At the PBE level, sodium platinum oxide (Na2PtO3) (Fddd) shows a computed band gap of 1.5 eV.

At the HSE06@PBE level, alpha-CdO4S ((100)-plane biaxial strain: +3%, cell clamped out of plane) shows a computed band gap of 4.7 eV.

At the PBEsol level, CsCl-type FeV (under biaxial strain of -1.5% in the (001) plane) shows a computed band gap of 0.0 eV.

Experimentally, MgN2Si (Pna21) has a band gap of 5.6 eV (X-ray emission and absorption). According to AM05, chalcopyrite MgN2Si has a computed band gap of 3.4 eV.

At the WC level, molybdenum cobalt silicide (MoCoSi) (P-62m) (+0.75% strain applied along the [11-20] axis) shows a computed band gap of 0.0 eV.

At the PBE+D3(BJ) level, AgLuSSe (I41md) shows a computed band gap of 0.8 eV.

According to HSE06@PBE, Al3As2P (P3m1) (under biaxial strain of +0.5% in the (11-20) plane) has a computed band gap of 2.0 eV.

At the HSE06@PBE level, InNbO4 (P2/c) (+5.4% shear strain between [001] and [010]) shows a computed band gap of 4.9 eV.

At the HSE06 level, titanium yttrium nitride (Ti3YN) (Pm-3m) shows a computed band gap of 0.0 eV.

At the r2SCAN level, CN3Nb2Ta2 (I4/mmm) (under biaxial strain of +3% in the (001) plane) shows a computed band gap of 0.0 eV.

According to PBEsol, Ga4N3Sb (P3m1) has a computed band gap of 0.0 eV.

At the PBE level, Al3InN4 (R-3m) (at 20 GPa) shows a computed band gap of 3.3 eV.

According to PBE, lanthanum yttrium lutetium oxide (LaYLu2O6) (Pm) has a computed band gap of 3.5 eV.

At the HSE06 level, chromatite (CaCrO4) shows a computed band gap of 3.6 eV.

As measured, GaAlO3 (alloy, R-3c) has a band gap of 6.45 eV (film, XPS energy-loss onset). According to HSE06@PBE, gallium aluminum oxide (GaAlO3) (R32) (+1.2% strain applied along the [0001] axis) has a computed band gap of 5.4 eV.

According to HSE06@PBE, LuGa2AlS6 (R3) has a computed band gap of 2.0 eV.

As measured, GeTe (amorphous) has an optical gap of 0.7 eV (298 K, Tauc gap). According to r2SCAN+rVV10, γ-GeTe (Pnma) has a computed band gap of 0.3 eV.

According to GW (G₀W₀@PBE), lanthanum yttrium aluminum oxide (LaYAl2O6) (R32) has a computed band gap of 6.9 eV.

In experiments on LaLuO3 (Pnma), the optical gap is 5.6 eV (at an unstated temperature, on a single crystal). According to HSEsol, lanthanum lutetium oxide (LaLuO3) (P3m1) has a computed band gap of 5.6 eV.

According to HSE06@PBE, magnesium aluminum niobium oxide (Mg4AlNbO8) (I-4) (+2.25% shear deformation between [001] and [100]) has a computed band gap of 5.2 eV.

At the r2SCAN+D3(BJ) level, AsO4P (Pnma) shows a computed band gap of 5.4 eV.

When Bi4GeTe7 (P-3m1) is measured, the band gap is 0.17 eV (layered, alternating Bi2Te3 quintuple and GeBi2Te4 septuple layers, PbBi4Te7 type, single crystal, 23 K, ARPES). At the MS2 level, Bi4GeTe7 (P-3m1) shows a computed band gap of 0.4 eV.

At the GW (G₀W₀@PBE) level, MoSTe (R3m) shows a computed band gap of 0.8 eV.

According to PBEsol, cadmium mercury zinc selenide (CdHg3Zn2Se6) (P3m1) has a computed band gap of 0.0 eV.

According to PBEsol, C2N2Ti3V (R3m) (under biaxial strain of -1.5% in the (0001) plane) has a computed band gap of 0.0 eV.

At the LDA level, AgSSbSe (R3m) (keeping the AgAuSSe lattice) shows a computed band gap of 0.0 eV.

According to HSE06, AlB3N4 (P-6m2) has a computed band gap of 3.8 eV.

At the PBE0@PBE level, Al2B3N5 (C2) (under biaxial strain of +3% in the (001) plane) shows a computed band gap of 5.2 eV.

In experiments on LiNbO3 (trigonal, R3c) at ambient pressure, the band gap is 4.2 eV (single crystal). At the HSE06@PBE level, paraelectric LiNbO3 (R-3c) (at 8 gigapascals) shows a computed band gap of 4.6 eV.

At the HSE06@PBE level, potassium calcium iodide (KCaI3) (P4/mbm) shows a computed band gap of 4.5 eV.

In the lab, GaSe (R3m) shows a band gap of 2.1 eV (Photoluminescence). At the PBEsol0 level, γ-GaSe (R3m) shows a computed band gap of 2.1 eV.

At the HSE06@PBE level, ordered Sn0.5Ge0.5O2 (P2/c) shows a computed band gap of 2.9 eV.